Calculated properties

crystal & symmetry & system & expt. & theory & remark & result \\
\hline
Ba$_{2}$CaFeO$_{4}$ & Pmmm & - & - & SevenNet-0 (machine-learned potential) & without LO-TO splitting & highest-frequency Γ mode without LO–TO splitting 519 cm^-1 \\
ordered In$_{0.5}$Ga$_{0.5}$As$_{0.25}$Sb$_{0.75}$ & Imm2 & at 0.5 GPa & - & vdW-DF-cx & - & near-Fermi-level density of states (DOS, window half-width ≈ 0.2 eV) 0.493 states/eV per atom \\
Ti2N2O & Cmc21 & - & - & DFT (PBEsol) & - & computed smallest valence-to-conduction band gap at the same k-point 2.104 eV \\
CuAlCr$_{4}$S$_{8}$ & F$\bar{4}$3m & +2% biaxial strain in the (111) plane & unstrained CuAlCr4S8 (F-43m): ordered moment 2.2 μB (for Cr, 2 K, powder neutron diffraction) & DFT (PBEsol) & - & largest on-site spin moment 2.868 Bohr magnetons; E(ε) − E(0) 6.970 meV atom⁻¹; average of the two in-plane principal stresses (tension taken as positive) 3.396 GPa \\
In2GaAlO6 & R3 & - & - & DFT (PBEsol) & - & lattice parameter a 5.171 angstrom; unit-cell edge length c 14.02 angstrom; crystal density 6.482 g/cm³; average nearest-neighbor distance 1.962 angstrom; minimum first-shell coordination distance d$_{min}$ of Ga 1.954 angstrom; longest Ga bond length in the first coordination shell 2.070 angstrom \\
ordered Ga$_{0.5}$Al$_{0.5}$P & P$\bar{4}$m2 & at 1.5 GPa & - & GFN1-xTB (tight binding) & - & mean atomic volume 21.4 Å3/atom \\
B$_{2}$S$_{2}$Te & I4$_{1}$md & -2.4% uniaxial strain along [110] & - & DFT (PBE) & - & E(ε) − E(0) 4.011 meV atom⁻¹; uniaxial stress (tension positive) -3.157 GPa \\
beryllium silicon nitride & P$\bar{6}$m2 & - & - & PBE+D3(BJ) & doubtful & ΔH$_{f}$ -0.22 eV atom⁻¹ \\
BiSbTe$_{3}$ & - & free-standing 2D crystal, +3.2% biaxial strain in its plane & - & DFT (LDA) & - & ionization potential 5.50 eV \\
MnZrO$_{3}$ & R$\bar{3}$ & on the lattice of MnTiO3 & - & DFT (PBE) & - & magnetic moment per atom 0.00 μB/atom \\
HfTaGe$_{2}$Si$_{2}$ & C2 & - & - & MACE-MPA-0 (machine-learned potential) & - & lowest zone-center optical phonon frequency (negative if imaginary) 94.73 cm^-1 \\
ordered Mg$_{0.5}$Cd$_{0.25}$Zn$_{0.25}$O & P4/mmm & +2% biaxial strain in the (110) plane, other dimensions held & - & DFT (PBEsol) & - & lowest zone-center optical phonon frequency (negative if imaginary) 82.65 cm^-1 \\
B$_{3}$Al$_{2}$Sb$_{5}$ & Imm2 & - & - & r2SCAN+rVV10 & doubtful: it includes the strain energy of another functional's geometry & ΔH$_{f}$ 0.23 eV atom⁻¹ \\
CoCu & P4/nmm & - & - & EAM (force field) & - & G$_{VRH}$ 57.01 GPa; Young's modulus (Voigt–Reuss–Hill average) 150.0 GPa; elastic stiffness coefficient c$_{11}$ 242.3 GPa; elastic stiffness coefficient c$_{12}$ 56.02 GPa; elastic stiffness coefficient c$_{13}$ 113.9 GPa; elastic stiffness coefficient c$_{33}$ 170.7 GPa \\
TiP-type molybdenum monocarbide & - & - & MoC (phase not stated): formation enthalpy -28.5 kJ/mol, or -0.148 eV/atom (298.15 K) & DFT (PBEsol) & - & ΔH$_{f}$ -0.12 eV atom⁻¹ \\
PdNiSi2 & Pm & - & - & DFT (PBEsol) & - & crystal density 6.948 g/cm³; average nearest-neighbor distance 2.328 angstrom; lattice parameter a 7.895 angstrom; lattice constant b 3.393 angstrom; unit-cell edge length c 7.926 angstrom; cell angle beta (conventional cell) 95.00 deg \\